DFT (PBEsol) gives Fe<sub>4</sub>Ge in I4/m a theoretical E<sub>gap</sub> of 0.0 eV.
BEEF-vdW predicts that the (100) surface of MgZn2S2Se in Imm2 (3.9 Å film) has a theoretical E<sub>gap</sub> of 2.7 eV.
HSE06 hybrid DFT predicts that AlV<sub>5</sub> (100) in Cmmm (d<sub>slab</sub> = 8.6 Å) has a theoretical E<sub>gap</sub> of 0.0 eV.
HSE06 hybrid DFT gives the (10-11) surface of ZrBr2 in R-3 (14.5 Å film) (remark: doubtful: the cells may differ in a second way, such as a distortion that only some of them made, so their differences needn't come from the stated change) a theoretical E<sub>gap</sub> of 0.7 eV.
GW (G₀W₀@r²SCAN) predicts that F<sub>14</sub>In<sub>6</sub>SeTe in Cm has a theoretical E<sub>gap</sub> of 4.7 eV.
HSE12 predicts that Ni<sub>3</sub>V in Pmmn has a theoretical E<sub>gap</sub> of 0.0 eV.
HISS predicts that F<sub>8</sub>Fe<sub>2</sub>Mn (101) in I-42m (d<sub>slab</sub> = 8.7 Å) (remark: not the ground state) has a theoretical E<sub>gap</sub> of 3.6 eV.
HSEsol predicts that Ag<sub>3</sub>BrI<sub>2</sub> (010) in Imm2 (d<sub>slab</sub> = 13.5 Å) has a theoretical E<sub>gap</sub> of 2.6 eV.
HSE06 hybrid DFT gives CoCuLaP<sub>2</sub> (100) in I-4m2 (d<sub>slab</sub> = 5.9 Å) a theoretical E<sub>gap</sub> of 0.0 eV.
DFT (PBEsol) predicts that CoPt<sub>2</sub> (110) in I4/mmm (d<sub>slab</sub> = 3.8 Å) has a theoretical E<sub>gap</sub> of 0.0 eV.
r²SCAN+SOC predicts that AsGa<sub>2</sub>InN<sub>2</sub> in Imm2 has a theoretical E<sub>gap</sub> of 0.0 eV.
HSEsol gives AuIn<sub>6</sub>Pd<sub>5</sub> (001) in P2/m (d<sub>slab</sub> = 20.9 Å) a theoretical E<sub>gap</sub> of 0.0 eV.
r²SCANh gives BaO<sub>3</sub>Zr in R-3 a theoretical E<sub>gap</sub> of 5.7 eV. Measurements on BaO3Zr (cubic perovskite, Pm-3m) find a band gap of 4.8 eV (powder, UV-visible spectroscopy).
rev-vdW-DF2 gives PRuSe (010) in P2<sub>1</sub>/c (d<sub>slab</sub> = 11.8 Å) (remark: doubtful: the gap is so narrow that the bands may be crossed or inverted) a theoretical E<sub>gap</sub> of 0.0 eV.
DFT-LDA gives Mo<sub>2</sub>Ni (101) in I4/mcm (d<sub>slab</sub> = 9.2 Å) a theoretical E<sub>gap</sub> of 0.0 eV.
DFT (PBEsol) gives a slab cut parallel to the (0001) plane of Co<sub>2</sub>NiTa (film thickness ~12 Å, plane indexed on the ordered lattice, Ru replacing the outermost Co atoms) a theoretical E<sub>gap</sub> of 0.0 eV.
r²SCAN+D3(BJ)-ATM gives Cl<sub>3</sub>K<sub>2</sub>Tl (001) in Immm (d<sub>slab</sub> = 20.0 Å) a theoretical E<sub>gap</sub> of 4.2 eV.
r2SCAN meta-GGA predicts that HgS<sub>2</sub>Sn in P-3m1 (remark: doubtful) has a theoretical E<sub>gap</sub> of 0.3 eV.
DFT (PBEsol) gives Mo<sub>3</sub>W<sub>5</sub> (110) in P4/mmm (d<sub>slab</sub> = 11.1 Å) a theoretical E<sub>gap</sub> of 0.0 eV.
DFT-LDA predicts that Ba2TeSeS2 in Pm has a theoretical E<sub>gap</sub> of 0.2 eV.
HSE06 hybrid DFT gives Ge2BiSb3Se8 in Pm a theoretical E<sub>gap</sub> of 0.4 eV.
HISS gives Pd8In in I4/mmm a theoretical E<sub>gap</sub> of 0.0 eV.
HSE06 hybrid DFT predicts that BrIK in C2/m has a theoretical E<sub>gap</sub> of 3.2 eV.
r²SCANh gives InN<sub>2</sub>Sc in P3m1 a theoretical E<sub>gap</sub> of 2.5 eV.